r2SCAN meta-GGA gives TlCrF4 (space group P4/mmm) a ΔHf of -2.74 eV/atom. r2SCAN+U predicts that K2LiCrF6 (space group Fm-3m) has a magnetic moment per atom of 0.00 μ_B/atom. r2SCAN+rVV10 predicts that La2HfSeS4 (space group Pmc21) has a ΔHf of -2.24 eV/atom. r2SCAN meta-GGA gives anti-La2O3-type Mg3Sb2 a magnetic moment per atom of 0.00 μ_B/atom. DFT (PBE) gives TaRu3Si (space group Cmcm) a bulk modulus K of 245 GPa. DFT (PBE) gives zirconium diarsenide (space group Pnma) a magnetic moment per atom of 0.00 μ_B/atom. r2SCAN meta-GGA gives Fe3CoAs4 (space group P21/m) a magnetic moment per atom of 0.00 μ_B/atom. r2SCAN+rVV10 gives orthorhombic copper metagermanate (space group Pmma) a rigidity modulus of 33.6 GPa and an elastic modulus of 85.8 GPa. r2SCAN meta-GGA gives CsCu2F7 (space group Pmma) a magnetic moment per atom of 0.00 μ_B/atom. r2SCAN+U gives FeAlO2 (space group R-3m) a ΔHf of -2.29 eV/atom. r2SCAN meta-GGA gives nickel digermanide (space group Cmce) a density of 7.62 g cm⁻³, an E_compound − E_competing phases of 89 meV/atom, an E_coh per atom of 4.22 eV/atom and a density of states at the Fermi energy of 0.37 per eV per atom. DFT (PBE) predicts that Rb2NiS2 (space group Immm) has a mean atomic volume of 25.6 Å³ per atom. r2SCAN meta-GGA gives Rb2TiTaTe6 (space group P-3m1) a mean atomic volume of 35.0 Å³ per atom. HSE06 hybrid DFT predicts that Ir3Se5I (space group Cm) has a calculated Eg of 0.67 eV. r2SCAN meta-GGA predicts that LaU2Sb3S3 (space group P4/nmm) has a mean atomic volume of 25.4 Å³ per atom. r2SCAN meta-GGA gives Co3Ni3Pt2 (space group R-3m) a density of 12.89 g cm⁻³, an E_compound − E_competing phases of 22 meV/atom, an E_coh per atom of 5.02 eV/atom and a density of states at the Fermi energy of 0.84 per eV per atom. r2SCAN+rVV10 predicts that Sr8Fe2O7N2 (space group C2/m) has a density of 5.23 g cm⁻³, an E_compound − E_competing phases of 59 meV/atom and an E_coh per atom of 5.22 eV/atom. PBEsol+DMFT at 600 K, paramagnetic gives Li3CaMnN3 (space group R-3) (double counting: following, kelvin: 600) a DMFT-calculated electronic gap of the paramagnet of 0.6 eV, a largest long-lived local moment of the paramagnet along a single axis from dynamical mean-field theory of 1.9 μ_B and a largest instantaneous local magnetic moment along one axis from DMFT of 2.44 μ_B. Measurements on Li3CaMnN3 (R-3) find a band gap of 1.19 eV (powder, diffuse reflectance). r2SCAN meta-GGA gives RaAl2Te4 (space group Cccm) a density of 4.96 g cm⁻³, an E_compound − E_competing phases of -66 meV/atom and an E_coh per atom of 3.60 eV/atom. r2SCAN+rVV10 predicts that Cu3InI6 (space group P-31m) has a density of 5.70 g cm⁻³, an E_compound − E_competing phases of 9 meV/atom and an E_coh per atom of 2.73 eV/atom. r2SCAN meta-GGA predicts that LiAc2BiO6 (space group P21/c) has a density of 8.86 g cm⁻³, an E_compound − E_competing phases of -1 meV/atom and an E_coh per atom of 5.36 eV/atom. DFT (PBE) gives Hf4Pt5Sn6 (space group I-4) a density of 12.08 g cm⁻³, an E_compound − E_competing phases of 47 meV/atom, an E_coh per atom of 5.63 eV/atom and a density of states at the Fermi energy of 0.17 per eV per atom. r2SCAN+rVV10 gives diantimony trisulfide (space group Pna21) a ΔHf of -0.28 eV/atom. In experiments on Sb2S3 (amorphous, orange), the formation enthalpy is -36 kcal/mol (298 K). r2SCAN meta-GGA gives Sr4Cr2Ru2O11 (space group I4mm) a mean atomic volume of 12.5 Å³ per atom. DFT (PBE) predicts that bismuth(III) iodide (space group R-3) has a calculated min. direct gap of 2.62 eV. r2SCAN+rVV10 predicts that CuBe8C4 (space group R3m) has a mean atomic volume of 7.6 Å³ per atom. r2SCAN meta-GGA predicts that beryllium dihydroxide (space group P31) has a magnetic moment per atom of 0.00 μ_B/atom. r2SCAN meta-GGA predicts that PtCdGa (space group P4/nmm) has a bulk modulus K of 109 GPa. DD-r2SCANH with spin-orbit coupling gives CuScS2 (space group P3m1) a calculated Eg of 1.78 eV. Experiment gives it a band gap of 1.8 eV (optical absorption). r2SCAN meta-GGA predicts that Li2PdBr4 (space group I4/m) has a ΔHf of -1.14 eV/atom. r2SCAN meta-GGA gives Mg4SiP4 (space group P-43m) a density of 2.19 g cm⁻³, an E_compound − E_competing phases of 338 meV/atom and an E_coh per atom of 3.14 eV/atom. a fit to the RPA's screening (on r2SCAN's bands) gives RaAl2Se4 (space group I422) a screening wave vector of 1.18 Å⁻¹.